Simulation summary

[r²SCAN+rVV10] K2Sn2O3 in I213: density = 4.26 g/cm³, energy above competing phases = -50 meV/atom, cohesive energy = 4.11 eV/atom [lab value: K2Sn2O3 (rhombohedral, R-3m): density = 3.98 g/cm³]
[r2SCAN meta-GGA] As1 Nb3 Te3 in P6₃/m: volume = 24.4 Å³ per atom
[r²SCAN's bands fitted to HSE06's (with spin-orbit coupling)] Bi2 Pb1 S4 in Pnma: band gap of the bands used, in HSE06 with spin-orbit coupling = 1.06 eV
[r²SCAN, at 300 K with vibrations] Ge1 Si7 in P4̄3m: volume at 300 K with vibrations by r2SCAN = 20.56 Å³ per atom
[r2SCAN meta-GGA] LiNbF6 in R-3: electronic permittivity by r2SCAN = 2.20
[r²SCAN+rVV10] Hg1 Pm4 S2 in R3̄m (remark: 4f moments left out; the magnetic order is undecided): net magnetic moment = 0.08 μB per atom
[r2SCAN meta-GGA] B6 Cr2 Mg1 in Immm: shear modulus = 135 GPa, Young's modulus = 321 GPa
[HSE06 hybrid DFT] Bi1 Na1 Te2 in R3̄m: lattice thermal conductivity along a at 300 K by the Boltzmann equation in HSE06 = 1.05 W/(m K), lattice thermal conductivity along b at 300 K by the Boltzmann equation in HSE06 = 1.05 W/(m K), lattice thermal conductivity along c at 300 K by the Boltzmann equation in HSE06 = 0.57 W/(m K), free path beyond which half of the heat is carried at 300 K by the Boltzmann equation in HSE06 = 5.8 nm, mean lattice thermal conductivity with one isotope of each element at 300 K by the Boltzmann equation in HSE06 = 0.89 W/(m K), share of the heat-carrying phonons' scattering that is by four-phonon collisions at 300 K by the Boltzmann equation in HSE06 = 14.9 % [lab value: Bi1 Na1 Te2 (alloy, Fm-3m): thermal conductivity = 0.64 W/(m K) (300 K)]
[r²SCAN+rVV10] Mg1 Na2 S6 Sn2 in C2/m: shear modulus = 29 GPa, Young's modulus = 70 GPa
[Boltzmann equation in r²SCAN+U] chromium oxide hydroxide (CrO(OH)) in Pmn2₁ (remark: without scattering by spins): ratio of the best direction's lattice thermal conductivity to the worst's at 300 K by the Boltzmann equation in r2SCAN+U = 1.58, lattice thermal conductivity in its worst direction at 300 K by the Boltzmann equation in r2SCAN+U = 40.38 W/(m K), mean lattice thermal conductivity at 300 K by the Boltzmann equation in r2SCAN+U = 51.04 W/(m K), mean lattice thermal conductivity in r2SCAN+U at 300 K in grains of 50 nm = 19.3 W/(m K)
[r²SCAN+rVV10] Hg3 Mg1 S4 in I4̄2m: volume = 24.8 Å³ per atom
[r2SCAN meta-GGA] Mo1 Sc2 in P4/nmm: root-mean-square Fermi velocity = 2.88 10⁵ m/s, plasma frequency along a = 3.09 eV, plasma frequency along b = 3.09 eV, plasma frequency along c = 1.90 eV